DFT results

| Formula | Space group | System | Functional | Remark | Result | lab value |
|---|---|---|---|---|---|---|
| SrNi4Sn2 | - | (101)-oriented film, approximately 8 Å thick | HSE06 | - | calculated E_gap 0.00 eV | - |
| cubic Si3As4 | P-43m | neutral As on the Si site, As-rich limit, 28-atom supercell | PBEsol | - | formation energy 0.64 eV | - |
| Li2MgZrSe4 | P2/m | - | PET-MAD-S 1.6 (machine-learned potential) | - | formation energy -1.52 eV atom⁻¹ | - |
| Ni3AuBi8 | R-3 | (0001) surface, 11.2 Å film | HSE06 | - | calculated E_gap 0.00 eV | - |
| YbPb | P4/mmm | - | LDA | doubtful: it includes the strain energy of another functional's geometry | formation energy -0.60 eV atom⁻¹ | formation enthalpy -130 kJ/mol (300 K, direct synthesis calorimetry) |
| orthorhombic Sr2Zn3 (110) | Cmce | 5.0 Å thick film | HSE06 | doubtful: it includes the strain energy of another functional's geometry | surface formation energy 0.52 J m⁻² | - |
| Nb4Co3Ni5 | Amm2 | - | PBEsol | - | magnetic moment 0.09 μB/atom | - |
| hexagonal SrTiSn3 (11-20) | P63/mmc | 3.5 Å thick film | r2SCAN | - | surface formation energy 1.10 J m⁻² | - |
| orthorhombic Mg4Co3RhSi2 | Amm2 | - | LDA | doubtful: it includes the strain energy of another functional's geometry | ΔE_mix vs. P4/mbm Mg2Co2Si and P4/mbm Mg2Rh2Si 7.794 meV per atom | - |
| tetragonal La14InSn | P4/mmm | neutral La vacancy (site 4 of 5), 32 atoms per supercell, pure elements as reference | PBEsol | - | formation energy 1.59 eV | - |
| NbPt | - | (100) film, about 9 Å thick | r2SCAN | - | mean density of states in a window of roughly ±0.2 eV centred on E_F 0.992 states/eV per atom | - |
| monoclinic Ag2In2GeO6 | C2/m | - | HSE06 | - | minimum interatomic distance 1.862 Å | - |